DFT results

Co5Ge2Si3 (C2/m), (100) surface, 17.9 Å film by PBEsol → theoretical band gap 0.00 eV
In2 N3 Sc1 (Cmc21), (100) slab, 16.0 Å thick by HSE06 → theoretical band gap 2.21 eV
Sn2Sb2SeTe4 (Cm), (010) surface, 12.2 Å film by r2SCAN → theoretical band gap 0.39 eV
C1 Ge1 Si1 Sn1 (P3m1), (11-20) slab, 3.7 Å thick by PBE → theoretical band gap 0.73 eV
AuYS2 (P3m1), (11-20) surface, 11.0 Å film by PBEsol0 (remark: doubtful: the cells may differ in a second way, such as a distortion that only some of them made, so their differences needn't come from the stated change) → theoretical band gap 2.15 eV
zinc-blende SiGe (F-43m), (110) surface, 11.9 Å film, hydrogen-capped by r2SCAN → theoretical band gap 1.26 eV; vs measured: Si0.5Ge0.5 (alloy, amorphous): optical gap = 1.43 eV (film, hydrogenated a-Si,Ge:H, about 50 at.% Ge, magnetron sputtered, Tauc plot)
Mo1 Se1 Te1 (P-3m1), two-dimensional structure, 4-layer stack by HSE06@PBE → theoretical band gap 0.88 eV
C54 TiGe2 (Fddd), (001) slab, 11.0 Å thick by optB88-vdW → theoretical band gap 0.00 eV; vs measured: bulk TiGe2 (Fddd): band gap = 0 eV (metallic, no gap)
PtNi2, (001) film, about 12 Å thick ({110} on the underlying cubic axes), with Ru for the outermost Ni by r2SCAN → theoretical band gap 0.00 eV
N3 Ti2 Zr1 (I4/mmm) by RPBE → theoretical band gap 0.00 eV
ordered HfSe0.75S1.25 (Cm) by HSE06@PBE → theoretical band gap 1.41 eV
hexagonal CdTe, (11-20) slab, 11.5 Å thick by HSE06@PBE → theoretical band gap 2.21 eV; vs measured: CdTe (P63mc): band gap = 1.47 eV (film, UV-Vis absorption)